DFT results

[r2SCAN] orthorhombic CaHMgN (No. 74): V/N = 13.5 Å³/atom
[HSE06] Rb2Ni3S4 (Fmmm): calculated minimum direct energy gap = 2.597 eV
[HSE06] KRbSn2I6 (P4/mmm): calculated VBM–CBM gap = 0.96 eV
[PBEsol] rhombohedral Cr2Se3 (No. 148), ε_[0001] = +1.5%, uniaxial: V/N = 18.5 Å³/atom; vs lab value: unstrained Cr2Se3 (R-3): volume 19.49 Å³/atom (diffraction)